Computed values

Within r²SCAN, Cu4Zn2Si2Se5S3 (P1, triclinic) (+6.75% shear strain between [001] and [100]) (remark: doubtful) is found to have a static dielectric constant κ of 9.7.

Within r²SCAN, GeC (P-6m2) is found to have an average DOS within approximately ±0.2 eV of the Fermi level of 0.344 states/eV per atom, an average vF of 10.39 10⁵ m/s and an energy relative to the R3m phase of 1349 meV per atom.

Within MACE-MPA-0 (machine-learned potential), the cadmium indium oxide Cd2In2O5 (R3m, rhombohedral) is found to have a bulk modulus K of 117 GPa.

KLaIn2I6 (R3) was studied in PBEsol+D3(BJ), where its hole effective mass (harmonic mean over directions) equals 0.889 m_e.

Within PET-OMat-S (machine-learned potential), the barium ruthenium arsenide BaRuAs (P4/nmm, tetragonal) (-2% biaxial strain in the (001) plane) is found to have a lowest optical phonon frequency at Γ (imaginary shown as negative) of 60.90 1/cm.

Within Stillinger-Weber (force field), the cadmium mercury telluride CdHg4Te5 (I-4m2, tetragonal) is found to have a C44 of 18.58 GPa, a ν_VRH of 0.338, a longitudinal sound velocity vl (polycrystalline) of 2.871 km/s, an isotropic aggregate VS of 1.422 km/s and a θD from elastic constants of 147.0 K.

Within PET-OMat-S+D3(BJ) (machine-learned potential), PbCdBr2I2 (C2/m, monoclinic) is found to have a bulk modulus K of 15 GPa.

Within HSEsol, infinite-layer SrCuO2 (+1.5% uniaxial strain along [100]) (remark: without LO-TO splitting) is found to have a highest-frequency Γ mode without LO–TO splitting of 557 1/cm. As measured, unstrained SrCuO2 (Cmcm) has a highest zone-centre phonon of 580 cm⁻¹ (single crystal, polarized far-infrared reflectivity fit).